First-principles data

When triclinic SiGe₃N₄O₂ [P1] is calculated with PBE, the calculated band gap is 3.1 eV.

When tetragonal ordered AlAs₀.₅P₀.₅ [P4̄m2] is calculated with r2SCAN+D3(BJ), the calculated band gap is 1.6 eV.

Experiment gives bulk Cs2SnCl6 (Fm-3m) an optical gap of 4.89 eV (powder, diffuse reflectance). We ran HSE06@PBE on the (111) surface of vacancy-ordered double perovskite Cs2SnCl6 [Fm-3m] (17.9 Å film) and found that its calculated band gap is 4.1 eV.

When the monoclinic Zr₆CN₅ (100) surface [C2/m] (14.7 Å thick film) is calculated with optB86b-vdW, the calculated band gap is 0.0 eV.

In the lab, InAs (wurtzite, P63mc) shows a band gap of 0.44 eV (nanostructure, 300 K, polarized photocurrent spectroscopy). When the wurtzite indium arsenide (101̄0) surface [P6₃mc] (14.9 Å thick film) is calculated with HSE06, the calculated band gap is 1.0 eV.

When a slab model of the (110) surface of magnesium silicide (thickness ≈ 11 Å, Ca substituted for the outermost Mg) is calculated with PBE, the calculated band gap is 0.0 eV.

When the orthorhombic ordered Ga₀.₅Al₀.₅As (100) surface [Pmn2₁] (10.1 Å thick film) is calculated with PBE, the calculated band gap is 0.8 eV.

In experiments on SnO2 (P42/mnm), the band gap is 3.6 eV (n-type). When rutile tin dioxide [P4₂/mnm] is calculated with r²SCAN, the calculated band gap is 1.6 eV.

When the (001) surface of Li9Bi2Sb [Immm] (7.0 Å film) is calculated with HSE06@PBE, the calculated band gap is 1.0 eV.

We ran HSE06@PBE on a sheet of BeCl2 [P-3m1] (2 layers) and found that its calculated band gap is 7.2 eV.

When tetragonal HfScN₂ [P4/mmm] is calculated with HSE06, the calculated band gap is 0.0 eV.

When the (001) surface of IrRh2Al3 [C2/m] (6.3 Å film) is calculated with PBE, the calculated band gap is 0.0 eV.

Experimentally, CsCl (Pm-3m) has a band gap of 8.3 eV. When cubic cesium chloride [Pm3̄m] is calculated with HSE06@PBE, the calculated band gap is 6.5 eV.

We ran PBE+D3(BJ) on monoclinic ordered MoS₁.₅Te₀.₅ [P2₁/m] and found that its calculated band gap is 0.4 eV.

When monoclinic Hf₂S₃O [P2₁] is calculated with PBE, the calculated band gap is 1.4 eV.

We ran GW (G0W0@PBE) on trigonal Rb₂LiAu₃ [P3̄m1] and found that its calculated band gap is 0.7 eV.

When rhombohedral InAlGa₂O₆ [R3] is calculated with PBEsol, the calculated band gap is 2.6 eV.

When the (100) surface of TaZrCu [I4mm] (4.3 Å film) is calculated with r2SCAN+SOC, the calculated band gap is 0.0 eV.

When the monoclinic YSc₄N₅ (100) surface [C2/m] (18.8 Å thick film) is calculated with HSE06, the calculated band gap is 1.1 eV.

When a two-dimensional structure of monoclinic In₄Te₂SeS [Cm] (layer count 2) is calculated with r²SCAN, the calculated band gap is 1.1 eV.

When monoclinic Al₅InAs₅P [Cm] is calculated with MS2, the calculated band gap is 1.8 eV.

We ran HSE06@PBE on the monoclinic AlGa₅P₆ (010) surface [Cm] (11.7 Å thick film) and found that its calculated band gap is 1.8 eV.

In experiments on bulk HgIn (R-3m), the band gap is 0 eV (a metal, no gap). We ran PBE+D3 on the rhombohedral HgIn (112̄0) surface [R3̄m] (7.4 Å thick film) and found that its calculated band gap is 0.0 eV.

When the (10-10) surface of LiMg2 [P-3m1] (10.9 Å film) is calculated with PBEsol, the calculated band gap is 0.0 eV.